Relaxed structures from a DFT study of interstitial P in MgAl2O4 (Fd-3m)

They can include metastable forms and reference structures, such as a clean host or a free molecule. Learned potentials proposed many of the starting structures, and made any amorphous part.

A periodic cell (Al52Mg26O104P, charge -1), relaxed in r2SCAN:
183
Lattice="12.1271 4.0424 0 4.0424 0 12.1271 0 -12.1271 4.0424" pbc="T T T"
Mg 9.048 1.05 1.039
O 1.904 -2.142 1.928
O 4.155 0.085 1.902
Al 2.016 -4.036 2.048
O 9.98 -2.15 1.97
Al 6.068 0.011 2.024
O 12.243 0.12 1.956
Al 12.115 2.027 2.014
O 3.92 -4.133 2.144
Al 8.071 -2.034 2.058
O 6.177 -1.893 2.137
O 7.973 -0.099 2.15
O 10.199 2.133 2.136
Mg 3.025 -1.002 3.012
Mg 11.104 -1.003 3.035
Mg 7.092 -5.082 3.064
O 12.033 -5.985 3.915
O 3.932 -5.929 3.946
O 10.236 -4.183 3.916
O 7.994 -1.885 3.941
O 6.185 -0.081 3.936
O 11.96 2.152 3.906
O 6.117 -8.143 4.008
Al 10.143 -6.098 4.024
O 2.135 -4.139 4.028
Al 12.128 -4.064 4.03
Al 4.103 -4.001 4.011
Al 6.08 -1.979 4.032
Al 10.07 2.031 4.037
Al 6.026 -10.069 4.076
Al 8.051 -8.067 4.079
O 8.271 -6.183 4.125
Al 2.011 -6.092 4.051
O 6.017 -3.873 4.105
O 12.204 -2.152 4.123
O 4.185 -2.061 4.109
Al 8.083 0.015 4.053
O 4.131 -10.244 4.155
O 1.901 -8.001 4.151
O 10.004 -8 4.159
O 1.875 0.032 4.179
O 10.004 0.125 4.166
O 8.184 1.924 4.164
Mg 0.993 -11.176 5.018
Mg 9.178 -2.988 5.005
Mg 13.05 1.101 4.979
Mg 5.062 0.991 5.093
Mg 4.952 -6.94 5.305
O 4.247 -3.789 5.826
O 1.813 -6.209 5.917
O 10.055 -6.193 5.944
O 12.198 -3.965 5.924
O 6.016 -2.062 5.921
O 5.931 -10.217 5.975
O 8.213 -7.963 5.972
Al 8.19 -6.019 6.028
O 6.395 -5.861 6.046
Al 6.195 -3.981 6.021
Al 4.101 -1.981 6.048
O 8.217 0.119 5.967
O 10.001 1.92 5.958
Al 4.005 -10.153 6.065
O 2.105 -10.109 6.149
Al 1.98 -8.144 6.081
Al 10.105 -8.096 6.061
O 8.142 -4.107 6.143
Al 12.108 -2.049 6.061
Al 10.123 0.017 6.075
Al 14.123 4 6.09
O 3.867 -8.299 6.221
O 12.008 -8.209 6.178
O 2.129 -2.008 6.195
O 10.246 -1.876 6.181
O 3.909 -0.124 6.189
O 12.083 -0.088 6.181
Mg 2.505 -4.469 6.52
Mg 7.051 -9.074 7.082
Mg 11.153 -5.074 7.097
Mg 7.121 -1.022 7.105
P 4.143 -5.569 7.597
O 1.96 -8.411 7.937
O 6.405 -4.01 7.901
O 3.891 -10.096 8.002
O 10.193 -8.203 7.981
O 8.077 -5.942 7.977
O 3.929 -1.925 7.982
O 12.038 -1.896 7.994
O 10.234 -0.084 7.984
Al 1.965 -10.21 8.073
Al 12.086 -8.104 8.103
Al 6.238 -6.036 8.072
Al 8.203 -3.996 8.057
Al 10.164 -2.006 8.123
Al 4.052 -0.043 8.109
Al 12.1 0.029 8.143
Al 14.13 2.024 8.149
Al 3.964 -8.235 8.16
O 5.905 -7.989 8.228
O 12.19 -6.253 8.223
O 10.072 -3.92 8.214
O 8.292 -2.091 8.209
O 5.966 0.084 8.2
O 12.195 1.956 8.248
O 13.933 0.162 8.26
O 3.31 -6.603 8.628
Mg 4.968 -3.272 8.981
Mg 9.126 -7.08 9.132
Mg 13.307 -2.985 9.062
Mg 9.099 1.004 9.132
O 12.22 -8.025 10.024
O 5.908 -6.19 10.025
O 14.02 -6.236 10.019
O 8.246 -3.947 9.996
O 10.028 -2.131 10.029
O 4.16 0.074 10.009
O 14.007 1.923 10.05
Al 8.088 -10.105 10.128
Al 6.047 -8.105 10.141
Al 12.133 -6.073 10.128
Al 10.158 -4.032 10.124
Al 8.09 -2.054 10.104
Al 6.062 -0.064 10.099
O 12.18 0.152 10.057
O 6.201 -10.026 10.245
O 7.974 -8.188 10.235
O 4.198 -8.126 10.152
O 10.234 -5.953 10.245
O 12.065 -4.153 10.231
O 6.16 -1.99 10.186
O 7.973 -0.144 10.218
Al 14.101 -0.001 10.182
Al 12.089 2.045 10.151
Al 3.964 -6.123 10.256
O 3.872 -4.184 10.325
O 10.173 2.164 10.255
O 14.094 -1.856 10.435
Mg 7.068 -5.042 11.108
Mg 15.167 3.006 11.133
Mg 2.985 -9.171 11.189
Mg 11.08 -9.088 11.161
Mg 11.131 -1.027 11.165
O 7.997 -10.002 12.039
O 14.246 -8.221 12.034
O 12.021 -5.969 12.041
O 10.231 -4.158 12.035
O 7.976 -1.943 12.017
O 6.171 -0.161 12.002
Al 6.078 -10.129 12.148
O 6.195 -8.214 12.061
O 3.9 -5.97 12.116
Al 12.136 -4.047 12.149
Al 6.061 -2.061 12.104
O 14.242 -0.073 12.133
Al 8.089 -0.028 12.124
O 11.973 2.161 12.054
Al 8.082 -8.079 12.154
Al 10.102 -6.059 12.153
Al 4.016 -4.046 12.178
Al 14.096 -1.998 12.23
O 9.995 0.116 12.246
O 4.164 -10.268 12.258
O 9.978 -7.961 12.272
O 8.18 -6.157 12.256
O 5.943 -3.954 12.268
O 14.029 -3.944 12.281
O 4.156 -2.14 12.26
O 12.199 -2.143 12.322
Mg 9.112 -3.03 13.149
Mg 5.067 -7.093 13.169
Mg 13.121 -7.103 13.165
O 5.969 -10.254 14.048
Al 4.062 -10.137 14.149
O 8.171 -7.959 14.062
O 9.982 -6.157 14.061
O 12.239 -3.957 14.071
Al 10.07 -8.059 14.213
Al 8.08 -6.057 14.18
O 14.28 -5.988 14.243
Al 14.147 -4.073 14.16
O 3.943 -8.227 14.254
O 11.977 -8.176 14.299
O 6.164 -5.935 14.29
Mg 7.073 -9.112 15.172

A periodic cell (Al52Mg26O104P, charge +1), relaxed in r2SCAN with forces of up to 0.19 eV/Å left:
183
Lattice="12.1271 4.0424 0 4.0424 0 12.1271 0 -12.1271 4.0424" pbc="T T T"
Mg 9.005 1.142 0.861
O 1.918 -2.153 1.901
O 9.97 -2.158 1.873
O 4.152 0.128 1.9
Al 2.219 -4.026 1.971
Al 8.077 -2.054 1.996
O 12.283 -0.077 1.96
Al 6.071 0.031 2.003
O 4.087 -4.127 2.081
O 6.217 -1.857 2.107
O 8.119 -0.084 2.115
O 10.24 1.969 2.147
Al 12.168 2.04 2.055
Mg 10.321 -0.343 2.398
Mg 7.109 -5.066 3.027
Mg 3.059 -1.025 3.028
P 12.364 -1.039 3.738
O 6.159 -8.185 3.905
Al 2.248 -6.074 3.938
O 12.004 -5.978 3.932
O 4.056 -5.933 3.902
O 10.118 -4.283 3.909
O 2.352 -3.987 3.864
O 7.995 -1.877 3.921
O 6.201 -0.062 3.9
O 12.024 2.147 3.936
Al 8.059 -8.076 4.024
Al 10.082 -6.122 4.021
Al 12.024 -4.096 4.036
Al 4.172 -3.987 4.014
Al 6.117 -1.988 4.048
O 4.131 -10.202 4.133
O 1.837 -7.904 4.1
O 6.033 -3.902 4.143
O 4.244 -2.079 4.138
Al 8.054 0.038 4.1
O 1.923 0.11 4.116
Al 10.095 2.035 4.106
O 9.992 -8.033 4.157
O 8.183 -6.218 4.153
O 11.449 -2.277 4.2
O 9.909 0.153 4.214
O 8.173 1.951 4.181
Mg 9.19 -2.977 5.012
Mg 5.043 1.029 5.035
Mg 13.128 0.974 5.046
Mg 1.001 -11.12 5.056
Mg 5.108 -7.068 5.063
O 5.956 -10.197 5.929
O 8.201 -8.012 5.947
O 10.002 -6.209 5.95
O 1.832 -6.124 5.875
O 4.205 -3.924 5.932
O 12.201 -3.91 5.95
Al 4.029 -10.086 6.04
Al 1.991 -8.058 6.034
O 5.99 -2.112 5.955
Al 4.071 -2.017 6.049
Al 2.037 -0.014 6.038
O 8.161 0.141 5.999
O 9.986 1.928 5.99
O 2.114 -9.965 6.138
O 3.906 -8.157 6.13
Al 10.094 -8.1 6.061
Al 8.105 -6.055 6.062
Al 6.12 -4.018 6.06
Al 10.077 0.017 6.126
O 11.998 -8.223 6.154
O 6.206 -5.938 6.168
O 8.026 -4.133 6.166
Al 12.042 -2.038 6.217
O 2.149 -1.93 6.152
O 3.945 -0.109 6.16
O 10.15 -1.883 6.311
O 11.993 -0.11 6.276
Mg 3.023 -5.027 7.025
Mg 7.057 -9.085 7.084
Mg 11.087 -5.059 7.081
Mg 7.076 -1.01 7.107
O 3.929 -9.972 7.938
O 2.117 -8.167 7.939
O 10.208 -8.218 7.951
O 7.988 -5.956 7.969
O 6.194 -4.148 7.968
O 3.945 -1.917 7.965
Al 2.021 -10.099 8.056
Al 4.03 -8.06 8.057
Al 12.137 -8.086 8.079
Al 6.069 -6.051 8.071
Al 8.099 -4.039 8.082
O 12.006 -1.911 8.059
O 10.206 -0.086 8.051
Al 4.048 -0.005 8.076
Al 12.119 0.013 8.137
Al 14.168 2.015 8.07
O 5.934 -7.956 8.177
O 12.241 -6.183 8.162
O 4.136 -6.148 8.171
O 9.997 -3.923 8.211
O 8.171 -2.128 8.242
Al 10.066 -1.997 8.16
O 5.951 0.119 8.205
O 14.048 0.107 8.206
O 12.26 1.917 8.204
Mg 9.094 -7.085 9.088
Mg 5.062 -3.041 9.08
Mg 13.16 -3.037 9.122
Mg 9.053 1.032 9.11
O 4.13 -7.965 9.968
O 12.253 -7.982 9.973
O 5.944 -6.163 9.981
O 14.055 -6.178 9.96
O 8.197 -3.944 10.002
O 9.979 -2.136 10.036
O 4.153 0.097 9.998
O 12.26 0.129 10.036
O 14.056 1.903 10.017
Al 8.06 -10.083 10.127
Al 6.046 -8.074 10.103
Al 4.044 -6.069 10.087
Al 12.147 -6.069 10.077
Al 10.113 -4.057 10.098
Al 8.068 -2.035 10.126
Al 6.054 0.004 10.107
Al 14.159 0.01 10.106
Al 12.125 2.046 10.079
O 6.146 -9.977 10.216
O 7.957 -8.182 10.211
O 10.243 -5.969 10.177
O 12.033 -4.166 10.195
O 3.931 -4.145 10.229
O 6.152 -1.92 10.233
O 14.261 -1.884 10.232
O 7.956 -0.111 10.23
O 10.206 2.139 10.19
Mg 3.042 -9.111 11.1
Mg 11.146 -9.097 11.115
Mg 7.098 -5.081 11.105
Mg 11.114 -1.005 11.109
Mg 15.197 3.006 11.127
O 7.95 -9.978 12.024
O 6.16 -8.173 12.019
O 14.269 -8.21 11.994
O 3.948 -5.975 12
O 12.045 -5.973 11.978
O 10.244 -4.174 11.986
O 7.971 -1.906 12.03
O 6.152 -0.121 12.027
O 11.956 2.182 11.955
Al 6.049 -10.09 12.129
Al 8.087 -8.077 12.115
Al 10.151 -6.088 12.08
Al 4.095 -4.098 12.097
Al 12.136 -4.064 12.097
Al 14.15 -2.07 12.111
Al 6.068 -2.02 12.122
O 14.287 -0.124 12.147
Al 8.072 0.006 12.127
O 4.148 -10.221 12.236
O 10.012 -7.99 12.213
O 8.264 -6.179 12.185
O 14.041 -3.955 12.216
O 5.984 -3.938 12.232
O 12.231 -2.145 12.206
O 10.003 0.129 12.231
O 4.146 -2.204 12.297
Mg 13.148 -7.092 13.105
Mg 9.187 -2.991 13.078
Mg 5.071 -7.047 13.18
O 5.941 -10.207 14.046
O 8.22 -7.965 14.022
O 10.064 -6.186 13.998
O 12.225 -3.947 14.005
Al 4.033 -10.119 14.139
Al 10.119 -8.09 14.116
Al 8.212 -6.045 14.078
O 6.375 -5.928 14.136
Al 14.129 -4.07 14.139
O 12.022 -8.189 14.233
O 14.264 -5.994 14.231
O 3.91 -8.192 14.269
Mg 7.058 -9.064 15.139
Al 10.069 -10.082 16.133

A periodic cell (Al52Mg26O104P, charge +5), relaxed in r2SCAN:
183
Lattice="12.1271 4.0424 0 4.0424 0 12.1271 0 -12.1271 4.0424" pbc="T T T"
Al 6.061 2.002 0.008
Mg 9.112 1.008 0.988
Mg 1.799 0.243 1.47
O 10.034 -2.142 1.886
O 12.33 0.176 1.945
Al 2.055 -4.182 2.021
Al 8.142 -2.048 1.986
Al 6.2 -0.036 2.029
Al 12.039 2.01 2.031
O 3.927 -4.163 2.126
O 6.182 -1.912 2.122
O 8.027 -0.125 2.117
O 10.216 2.165 2.102
O 2.136 -1.853 2.181
O 3.871 -0.121 2.192
Mg 7.072 -5.042 3.012
Mg 11.145 -1.021 3.013
P 3.08 -1.069 3.145
O 3.92 -5.996 3.919
O 12.017 -5.963 3.898
O 2.135 -4.167 3.906
O 10.222 -4.162 3.894
O 8.027 -1.917 3.906
O 6.183 -0.131 3.905
O 12.018 2.154 3.9
O 6.142 -8.236 3.96
Al 8.059 -8.089 4.04
Al 2.009 -6.104 4.032
Al 10.078 -6.058 3.959
Al 4.03 -4.159 4.011
Al 12.117 -4.035 3.961
O 3.97 -1.972 3.989
Al 6.194 -2.017 4.009
O 2.151 -0.14 3.984
Al 8.137 -0.002 4.034
Al 10.076 2.011 4.04
O 5.889 -3.871 4.093
O 10.034 0.121 4.121
O 8.199 1.903 4.11
O 4.098 -10.34 4.237
O 1.906 -7.998 4.162
O 9.984 -7.969 4.164
O 8.201 -6.157 4.16
O 12.233 -2.163 4.161
Mg 5.06 -7.072 5.043
Mg 9.141 -3.035 5.032
Mg 5.07 1.012 5.042
Mg 13.133 1.001 5.044
Mg 12.212 -6.154 5.763
O 1.887 -6.173 5.946
O 4.107 -3.867 5.867
O 5.885 -2.093 5.862
O 8.217 0.109 5.916
O 10.01 1.927 5.92
O 5.889 -10.303 5.994
Al 10.024 -8.083 6.039
Al 2.025 -8.02 6.045
O 8.175 -7.934 5.957
O 10.143 -6.155 5.97
Al 8.05 -6.023 6.041
O 12.228 -4.087 5.971
Al 6.049 -4.02 6.023
Al 10.126 0.01 6.048
Al 4.063 -10.002 6.083
O 6.149 -5.912 6.128
O 7.964 -4.124 6.127
Al 12.115 -1.994 6.063
O 3.915 -0.116 6.15
O 2.093 -10.07 6.175
O 3.906 -8.181 6.154
O 12.106 -8.148 6.164
Al 4.021 -2.007 6.155
O 2.126 -1.905 6.167
O 10.238 -1.916 6.161
O 12.033 -0.103 6.166
Al 14.165 4.016 6.154
Mg 7.066 -0.996 7.015
Mg 7.059 -9.099 7.064
Mg 3.016 -5.019 7.051
Mg 10.99 -4.911 7.307
O 2.127 -8.153 7.947
O 10.187 -8.182 7.934
O 7.975 -5.914 7.927
O 6.148 -4.123 7.911
O 10.24 -0.095 7.948
O 3.918 -9.982 7.951
O 12.31 -6.239 8.034
O 3.918 -1.9 7.984
O 12.02 -1.919 7.959
Al 2.065 -9.968 8.102
Al 12.004 -8.12 8.091
Al 4.059 -8.018 8.09
O 5.943 -7.949 8.15
Al 6.056 -6.036 8.055
Al 8.038 -4.003 8.062
O 8.179 -2.105 8.141
Al 10.097 -1.971 8.077
Al 4.046 0.019 8.089
Al 12.142 0.009 8.088
O 5.943 0.112 8.13
Al 14.135 2.023 8.13
O 4.147 -6.132 8.171
O 14.054 0.128 8.208
O 12.242 1.925 8.209
O 9.907 -3.841 8.252
Mg 5.035 -3.048 9.05
Mg 9.123 1.045 9.017
Mg 9.046 -7.059 9.074
Mg 13.159 -2.969 9.116
O 12.296 -7.991 9.902
O 14.055 -6.235 9.905
O 4.147 -7.956 9.97
O 5.962 -6.155 9.963
O 8.164 -3.924 9.986
O 9.995 -2.106 9.994
Al 8.109 -2.035 10.009
Al 6.071 0.01 10.002
O 4.174 0.095 9.972
O 12.253 0.114 10.01
O 14.05 1.929 10.035
Al 8.083 -10.1 10.079
Al 6.072 -8.075 10.08
Al 12.129 -6.066 10.11
Al 4.066 -6.036 10.104
O 10.244 -5.965 10.148
Al 10.083 -4.023 10.12
O 6.198 -1.928 10.096
O 8.008 -0.118 10.092
Al 14.17 0.023 10.124
Al 12.127 2.011 10.126
O 6.175 -9.987 10.17
O 7.974 -8.194 10.181
O 12.035 -4.179 10.15
O 3.973 -4.113 10.247
O 14.295 -1.876 10.226
O 10.196 2.094 10.249
Mg 3.044 -9.105 11.09
Mg 11.133 -9.099 11.1
Mg 7.083 -5.071 11.112
Mg 11.13 -1.011 11.113
Mg 15.203 3.058 11.145
Al 6.127 -2.076 11.893
O 6.268 -0.191 11.884
Al 8.15 -0.053 11.889
O 7.976 -9.997 11.968
O 6.183 -8.199 11.976
O 14.249 -8.19 12.03
O 12.037 -5.98 11.976
O 3.98 -5.926 12.026
O 10.237 -4.177 11.99
O 8.003 -1.929 11.96
O 14.315 -0.084 12.045
Al 6.067 -10.098 12.082
Al 8.089 -8.104 12.097
Al 10.117 -6.088 12.114
Al 4.072 -4.042 12.132
Al 12.149 -4.049 12.098
Al 14.183 -2.019 12.116
O 11.988 2.115 12.056
O 4.151 -10.221 12.212
O 10.01 -7.99 12.224
O 8.208 -6.189 12.226
O 14.051 -3.937 12.196
O 12.259 -2.133 12.216
O 6.018 -3.876 12.295
O 4.285 -2.073 12.315
O 9.946 0.057 12.301
Mg 5.062 -7.122 13.098
Mg 9.118 -3.06 13.108
Mg 13.113 -7.091 13.157
O 5.973 -10.23 13.994
O 8.195 -8.018 14.033
O 10.001 -6.194 14.039
O 12.249 -3.943 14.009
Al 4.064 -10.126 14.13
Al 10.096 -8.113 14.143
Al 8.104 -6.128 14.124
Al 14.164 -4.059 14.102
O 3.943 -8.214 14.224
O 6.175 -6.011 14.248
O 14.263 -5.968 14.225
O 11.996 -8.211 14.283
Mg 7.061 -9.146 15.166

A periodic cell (Al52Mg26O104P, charge -2, atomic moments summing to 0.6 μB), relaxed in r2SCAN:
183
Lattice="12.1271 4.0424 0 4.0424 0 12.1271 0 -12.1271 4.0424" pbc="T T T"
Mg 9.059 0.989 1.032
O 1.885 -2.149 1.919
O 4.139 0.092 1.897
O 12.219 0.108 1.931
Al 2.008 -4.052 2.007
O 9.946 -2.075 1.985
Al 8.054 -2.028 2.029
Al 6.041 -0.023 2.011
Al 12.095 2.017 2.029
O 3.928 -4.159 2.08
O 6.143 -1.938 2.128
O 7.936 -0.127 2.148
O 10.177 2.13 2.126
Mg 7.057 -5.076 3.035
Mg 3.046 -1.049 2.996
Mg 11.116 -1 3.069
O 6.144 -8.235 3.939
O 3.929 -5.97 3.859
O 2.129 -4.173 3.887
O 6.139 -0.139 3.943
O 11.978 2.124 3.917
Al 8.057 -8.114 4.049
Al 2.026 -6.113 3.979
O 11.965 -5.959 3.95
Al 4.018 -4.072 4.019
O 10.177 -4.139 3.994
Al 6.033 -2.053 4.037
O 7.939 -1.928 3.96
Al 10.056 2.049 4.021
O 1.906 -8.035 4.1
Al 10.068 -6.06 4.082
Al 12.119 -4.056 4.071
O 5.917 -3.961 4.136
O 4.131 -2.17 4.14
O 12.244 -2.143 4.143
O 1.898 0.009 4.098
Al 8.049 -0.01 4.052
O 9.957 0.136 4.119
O 4.144 -10.219 4.167
O 9.962 -7.978 4.159
O 8.151 -6.199 4.165
O 8.145 1.903 4.152
Mg 4.977 -7.109 5.004
Mg 13.183 1.049 4.98
Mg 0.943 -11.102 5.086
Mg 9.065 -3.021 5.131
Mg 5.03 1.007 5.061
O 2.019 -6.245 5.802
O 8.157 -8.017 5.938
O 4.084 -3.975 5.947
O 12.251 -3.947 5.933
O 5.919 -2.186 5.943
O 9.973 1.951 5.905
O 5.95 -10.243 5.963
Al 2.029 -8.123 6.029
O 9.959 -6.192 5.959
Al 5.984 -4.098 6.044
Al 2.054 -0.086 6.016
O 8.181 0.104 5.962
Al 10.17 0.068 5.98
Al 4.039 -10.128 6.059
Al 10.077 -8.082 6.064
Al 8.005 -6.119 6.072
O 6.056 -5.976 6.11
Al 4.031 -2.067 6.071
Al 12.206 -2.002 6.067
O 12.051 -0.042 6.054
O 2.129 -10.038 6.153
O 3.935 -8.246 6.158
O 11.976 -8.21 6.173
O 7.903 -4.212 6.186
O 2.15 -1.941 6.178
O 10.226 -1.828 6.176
O 3.965 -0.17 6.153
Mg 6.952 -0.982 7.031
Mg 7.03 -9.088 7.092
Mg 2.858 -5.106 7.104
Mg 11.121 -5.065 7.147
O 12.709 -1.669 7.779
O 10.309 0.064 7.831
O 3.931 -10.061 7.942
O 2.16 -8.28 7.932
O 7.691 -6.174 7.92
O 10.186 -8.191 7.965
Al 5.907 -6.134 8.043
O 6.069 -4.21 7.97
O 3.961 -1.871 7.982
Al 12.257 0.055 8.022
Al 2.029 -10.185 8.061
Al 3.995 -8.151 8.092
Al 12.113 -8.109 8.09
Al 7.931 -4.157 8.085
O 8.035 -2.199 8.126
Al 9.796 -1.664 8.065
Al 4.017 0.039 8.057
Al 14.19 2.07 8.129
O 5.845 -8.046 8.208
O 4.052 -6.213 8.207
O 12.272 -6.248 8.216
O 5.892 0.141 8.2
O 12.283 1.946 8.198
O 9.551 -4.89 8.334
O 14.185 0.261 8.252
P 11.058 -3.256 8.824
Mg 9.099 -6.963 9.014
Mg 13.325 -3.069 9.112
Mg 5.003 -3.042 9.097
Mg 9.11 0.862 9.194
O 14.176 -6.366 9.935
O 9.587 -1.229 9.853
O 4.085 -7.999 10.024
O 12.274 -8.043 10.004
O 5.884 -6.205 9.997
O 4.067 0.145 9.997
O 12.275 0.12 9.97
Al 8.073 -10.102 10.118
Al 6.023 -8.105 10.107
Al 4.009 -6.081 10.143
O 8.055 -3.871 10.076
Al 7.949 -1.909 10.105
Al 14.164 0.025 10.131
Al 5.921 0.059 10.15
Al 12.126 2 10.117
O 14.034 1.957 10.056
O 6.158 -10.006 10.226
O 7.964 -8.185 10.201
Al 12.265 -6.132 10.165
Al 9.803 -4.408 10.173
O 6.077 -1.875 10.227
O 10.207 2.086 10.235
O 3.943 -4.149 10.264
O 14.283 -1.879 10.284
O 7.7 0.087 10.281
O 10.314 -6.141 10.362
O 12.774 -4.421 10.476
Mg 11.097 -1.064 11.011
Mg 2.815 -9.06 11.089
Mg 11.107 -9.119 11.118
Mg 6.972 -5.107 11.162
Mg 15.151 3.048 11.163
O 7.965 -10.033 12.037
O 6.164 -8.199 12.013
O 14.268 -8.199 12.008
O 10.247 -4.212 11.985
O 7.923 -1.879 12.01
O 12.001 2.105 12.032
Al 6.021 -10.097 12.134
Al 8.087 -8.123 12.114
O 3.938 -5.936 12.064
Al 6.013 -2.006 12.147
O 6.063 -0.121 12.08
O 14.249 -0.1 12.054
Al 8.03 0.021 12.125
Al 10.103 1.976 12.14
O 4.073 -10.179 12.213
O 8.214 -6.195 12.216
Al 10.186 -6.167 12.208
O 12.044 -6.043 12.151
Al 12.224 -4.093 12.152
Al 4.021 -4.045 12.155
O 5.926 -3.92 12.248
O 12.221 -2.15 12.239
Al 14.142 -2.009 12.184
O 9.988 0.084 12.247
O 9.989 -8.049 12.287
O 4.117 -2.14 12.262
O 14.146 -3.869 12.429
Mg 5.006 -7.126 13.146
Mg 9.096 -3.043 13.077
Mg 13.177 -7.143 13.213
O 5.833 -10.161 14.03
O 8.17 -7.997 14.03
Al 3.964 -10.065 14.141
O 9.98 -6.218 14.064
Al 8.074 -6.08 14.113
O 12.212 -3.927 14.07
Al 10.078 -8.148 14.172
O 6.158 -5.971 14.207
Al 14.128 -4 14.241
O 3.897 -8.175 14.324
O 11.993 -8.227 14.285
O 14.211 -5.934 14.31
Mg 7.063 -9.158 15.123

A periodic cell (Al52Mg26O104P, atomic moments summing to 0.5 μB), relaxed in r2SCAN:
183
Lattice="12.1271 4.0424 0 4.0424 0 12.1271 0 -12.1271 4.0424" pbc="T T T"
Mg 9.086 1.027 1.011
O 9.994 -2.153 1.883
O 1.889 -2.105 1.926
O 4.171 0.097 1.891
O 12.222 0.137 1.915
Al 2.016 -4.02 2.011
Al 8.08 -2.029 2.007
Al 6.079 -0.018 1.992
Al 12.107 2.047 2.024
O 3.923 -4.138 2.113
O 6.179 -1.926 2.126
O 7.986 -0.125 2.121
O 10.197 2.158 2.13
Mg 7.051 -5.056 3.028
Mg 3.036 -0.989 3.021
Mg 11.09 -0.991 2.994
O 6.164 -8.206 3.93
Al 2.062 -6.087 3.946
O 3.956 -5.952 3.866
O 12 -5.947 3.93
O 2.128 -4.147 3.894
O 10.213 -4.137 3.92
O 7.98 -1.926 3.927
O 6.184 -0.127 3.917
O 12.002 2.175 3.92
Al 8.07 -8.073 4.048
Al 4.024 -4.043 4.033
Al 12.129 -4.041 4.009
Al 6.058 -2.032 4.034
Al 8.083 -0.008 4.03
Al 10.09 2.038 4.033
O 4.176 -10.242 4.136
O 1.9 -8.011 4.07
Al 10.09 -6.04 4.054
O 5.931 -3.934 4.146
O 4.14 -2.122 4.142
O 12.247 -2.121 4.052
O 1.914 0.141 4.148
O 9.976 0.12 4.129
O 8.173 1.91 4.146
O 9.983 -7.942 4.165
O 8.181 -6.157 4.154
Mg 0.997 -11.106 5.04
Mg 5.037 -7.063 5.019
Mg 5.072 1.004 5.019
Mg 13.185 1.087 4.984
Mg 9.099 -3.034 5.072
O 2.03 -6.205 5.753
O 5.975 -10.241 5.935
O 12.261 -3.876 5.906
O 5.929 -2.135 5.942
Al 12.203 -1.932 5.887
O 9.97 1.931 5.943
Al 4.061 -10.123 6.036
Al 2.046 -8.078 6.003
O 8.182 -7.957 5.956
O 9.988 -6.128 5.971
O 4.1 -3.939 5.953
Al 10.118 0.019 6.039
O 11.987 0.025 6.039
O 8.201 0.099 5.952
O 2.14 -10.001 6.129
O 3.962 -8.224 6.124
Al 10.093 -8.047 6.071
Al 8.062 -6.047 6.065
Al 6.012 -4.052 6.057
Al 4.029 -2.016 6.052
Al 8.072 2.018 6.054
O 12.001 -8.165 6.168
O 6.142 -5.957 6.156
O 7.933 -4.144 6.18
O 2.139 -1.851 6.162
O 10.279 -1.903 6.177
O 3.939 -0.064 6.162
Mg 7.042 -1.01 7.049
Mg 7.061 -9.094 7.06
Mg 2.888 -5.093 7.105
Mg 11.13 -4.957 7.106
O 12.828 -1.523 7.586
O 3.952 -10.028 7.938
O 2.202 -8.236 7.919
Al 2.024 -10.107 8.025
O 10.197 -8.174 7.978
Al 4.053 -8.104 8.031
O 7.892 -5.987 7.969
O 6.114 -4.167 7.969
O 3.965 -1.846 7.962
O 10.284 -0.123 7.959
Al 12.207 0.174 7.989
Al 12.112 -8.053 8.07
Al 6.009 -6.079 8.065
Al 7.993 -4.085 8.106
Al 9.943 -2.048 8.104
Al 4.08 0.009 8.085
Al 14.193 2.122 8.102
O 5.922 -8.002 8.203
O 4.125 -6.185 8.186
O 12.226 -6.159 8.192
O 9.828 -4.045 8.242
O 8.113 -2.142 8.198
O 5.976 0.106 8.203
O 14.167 0.311 8.216
O 12.259 2.011 8.178
P 12.076 -2.539 8.591
Mg 9.041 -7.075 9.079
Mg 5.026 -3.015 9.082
Mg 9.116 0.984 9.087
Mg 13.727 -3.674 9.717
O 12.269 0.15 9.931
O 4.054 -7.991 9.996
O 12.253 -7.956 9.99
O 5.916 -6.208 10.001
O 14.026 -6.06 9.982
O 8.076 -3.967 10.021
O 4.157 0.111 10.009
O 14.037 1.991 10.024
Al 2.037 -12.087 10.092
Al 6.038 -8.106 10.108
Al 12.057 -6.103 10.127
Al 4.05 -6.03 10.114
O 9.836 -2.19 10.098
Al 8.003 -2.052 10.146
Al 6.064 0.001 10.117
Al 14.172 0.048 10.092
Al 12.139 2.05 10.11
O 6.154 -10.01 10.222
O 7.947 -8.207 10.213
O 10.149 -6.013 10.246
O 3.953 -4.121 10.24
Al 9.991 -4.101 10.152
O 6.131 -1.903 10.229
O 7.966 -0.123 10.209
O 10.225 2.121 10.204
O 11.919 -4.279 10.336
O 14.325 -1.876 10.251
Mg 11.143 -1.057 11.015
Mg 11.097 -9.065 11.085
Mg 3.125 -9.203 11.216
Mg 7.008 -5.087 11.154
Mg 15.16 3.07 11.15
O 7.98 -10.014 12.015
O 6.153 -8.216 12.014
O 14.287 -8.123 12.004
O 3.945 -5.935 12.044
O 7.92 -1.908 12.045
O 6.167 -0.094 12.02
O 14.251 -0.084 12.02
O 12.019 2.139 12.015
Al 6.094 -10.125 12.146
Al 8.074 -8.101 12.125
Al 10.079 -6.102 12.145
O 11.977 -6.015 12.061
O 10.147 -4.2 12.063
Al 4.035 -4.023 12.14
O 14.022 -3.943 12.132
Al 6.034 -1.998 12.145
Al 14.145 -1.986 12.126
Al 8.096 -0.015 12.112
Al 10.121 2 12.113
O 9.974 -8.001 12.241
O 8.17 -6.199 12.233
Al 12.054 -4.08 12.165
O 5.934 -3.909 12.249
O 12.223 -2.15 12.229
O 10.023 0.079 12.203
O 4.209 -10.249 12.285
O 4.136 -2.107 12.254
Mg 5.052 -7.081 13.137
Mg 9.071 -3.012 13.132
Mg 13.128 -7.087 13.164
O 8.186 -7.987 14.028
O 9.985 -6.192 14.039
O 12.242 -3.952 14.03
O 5.967 -10.226 14.051
Al 8.091 -6.056 14.121
Al 14.145 -4.052 14.132
Al 4.053 -10.12 14.172
O 3.916 -8.21 14.223
Al 10.092 -8.098 14.151
O 6.181 -5.943 14.21
O 14.257 -5.949 14.247
O 12.002 -8.184 14.274
Mg 7.103 -9.126 15.147
